Simulation summary

formula; space group; case; functional; remark; result; lab value
Cd3ZnSSe3; Cm; biaxially strained by +3% in the (001) plane, cell otherwise fixed; HSE06@PBE; -; computed bandgap energy 1.38 eV; -
WMo2ReS8; Pmm2; +0.75% axial strain in the [001] direction; GFN1-xTB (tight binding); -; computed bandgap energy 0.00 eV; -
SiSn; R3m; -; MACE-MPA-0 (machine-learned potential); without LO-TO splitting; maximum zone-center phonon frequency (no LO-TO splitting) 395 cm^-1; -
YSc2InN4; I4/mmm; [110]–[001] shear strain: +6.75%; AM05; -; lowest Γ-point phonon frequency excluding acoustic modes (imaginary reported as negative) 80.55 cm^-1; -
Ir2CoNi5Si8; Pm; -1% axial strain in the [010] direction; DFT-PBE; -; "largest Co–ligand distance in the first coordination shell 2.856 Å; average lateral strain 0.418 %"; -
Fe3AlGe; Pm-3m; -; DFT-PBEsol; -; "mass density 5.686 g/cm^3; average distance from each atom to its closest neighbor 2.313 Å; cell length a 4.273 Å; ⟨dNN⟩ (Ge site, 6-fold coordination) 2.136 Å"; -
Sc3InN4; P21/m; -1.5% axial strain in the [100] direction; SevenNet-l3i5+D3(BJ) (machine-learned potential); -; mean atomic volume 11.5 Å^3/atom; -
BaCaF4; P4/mmm; -; HSE06@PBE; -; computed bandgap energy 8.28 eV; -
Pt3Pd3Sb2; I-4m2; -; MACE-MPA-0 (machine-learned potential); -; E_form -0.31 eV/atom; -
Ca4BiAs; I4mm; P = 2 GPa; DFT-PBE; without LO-TO splitting; maximum zone-center phonon frequency (no LO-TO splitting) 236 cm^-1; -
Sn3Ge7; R3m; biaxial ε∥ = +2.25%, (0001) plane; DFT-PBE; -; "cell length a 4.348 Å; c-axis length 52.38 Å; mass density 5.022 g/cm^3; average distance from each atom to its closest neighbor 2.592 Å; minimum first-shell distance around Sn 2.673 Å; largest Sn–ligand distance in the first coordination shell 2.798 Å"; -
PbFe2ZrO6; R3; -; HSE03; -; computed bandgap energy 2.52 eV; -
2H-WTe2; -; -; DFT (LDA); -; bulk modulus 54 GPa; -
In2NiSn; Fm-3m; -; PET-OMat-S (machine-learned potential); -; "C11 42.82 GPa; C12 66.48 GPa; C44 -25.86 GPa"; -
PbZn3Se2Te2; Cm; -; MACE-MPA-0 (machine-learned potential); without LO-TO splitting; maximum zone-center phonon frequency (no LO-TO splitting) 187 cm^-1; -
TaSbO5; I4mm; -; DFT-PBE; -; mean atomic volume 18.9 Å^3/atom; -
TiGe2; I4/mmm; -; PET-OMat-S (machine-learned potential); -; E_form -0.27 eV/atom; -
gamma-Ge3N4; -; -; DFT-PBE; without LO-TO splitting; maximum zone-center phonon frequency (no LO-TO splitting) 795 cm^-1; highest zone-centre phonon = 856 cm⁻¹ (powder, Raman spectroscopy)
WC-type VC; -; -; MACE-MPA-0 (machine-learned potential); -; mean atomic volume 9.4 Å^3/atom; VC (Fm-3m): volume = 9.14 Å³/atom (diffraction)
HfTiBr8; P2; -; PBE+D3(BJ); -; computed direct band gap 1.808 eV; -
Sr2RuSnO6; C2/m; -; DFT-r2SCAN; doubtful: it includes the strain energy of another functional's geometry; E_form -2.25 eV/atom; -
NbZrC2; P4/mmm; using the HfZrC2 cell parameters; PET-MAD-S 1.6 (machine-learned potential); without LO-TO splitting; maximum zone-center phonon frequency (no LO-TO splitting) 552 cm^-1; -
MgZnO2; P3m1; biaxial ε∥ = +0.8%, (0001) plane; rigid-ion Morse (force field); -; "ΔE vs. the undeformed cell 0.664 meV per atom; half-trace of the in-plane stress tensor (compression negative) 1.099 GPa"; -
As2AlNP2; P3m1; -; MACE-MPA-0 (machine-learned potential); doubtful: it relaxed to a cell whose proportions differ from the given one's by over 8%; mean atomic volume 21.3 Å^3/atom; -